CdZn2O3 [Imm2]
functional: DFT-PBEsol
lattice constant a: 3.312 Å
lattice constant b: 10.04 Å
lattice constant c: 4.741 Å
density: 6.131 g/cm³
mean distance to the nearest neighbour: 2.006 Å
shortest distance from Zn to its first shell of neighbours: 1.964 Å

Pb2SbI [P4/mmm]
functional: DFT-PBE
lattice constant a: 4.713 Å
lattice constant c: 6.528 Å
density: 7.594 g/cm³
mean distance to the nearest neighbour: 3.264 Å

Ni7Au6Ge2 [No. 227]
functional: DFT-PBE
lattice constant a: 12.06 Å

CoNi2Cu [No. 12], +2% biaxial strain in the (001) plane
functional: DFT-PBEsol
lattice constant a: 8.317 Å
lattice constant b: 2.500 Å
lattice constant c: 4.239 Å
density: 9.214 g/cm³
mean distance to the nearest neighbour: 2.449 Å
shortest distance from Ni to its first shell of neighbours: 2.437 Å

MnCoS [No. 216]
functional: DFT-PBEsol
lattice constant a: 5.348 Å
density: 6.337 g/cm³
mean distance to the nearest neighbour: 2.316 Å

rhombohedral barium titanate, -1% uniaxial strain along [0001]
functional: DFT-PBE
lattice constant a: 5.754 Å
lattice constant c: 7.026 Å
density: 5.767 g/cm³
mean distance to the nearest neighbour: 2.060 Å
shortest distance from O to its first shell of neighbours: 1.877 Å
longest distance from O to its first shell of neighbours: 1.877 Å
experiment: unstrained BaTiO3 (R3m): a = 5.655, c = 6.955 Å (diffraction); unstrained BaTiO3 (phase not stated): density 6.017 g/cm³ (annealed commercial powder, X-ray diffraction)

W3MoS4Se4 [No. 187]
functional: PBE+D3(BJ)
lattice constant a: 3.214 Å
lattice constant c: 24.88 Å
density: 8.141 g/cm³
mean distance to the nearest neighbour: 2.471 Å

SnSi2O6 [C222]
functional: DFT-PBE
lattice constant a: 5.239 Å
lattice constant b: 9.622 Å
lattice constant c: 5.913 Å
density: 3.018 g/cm³
mean distance to the nearest neighbour: 1.661 Å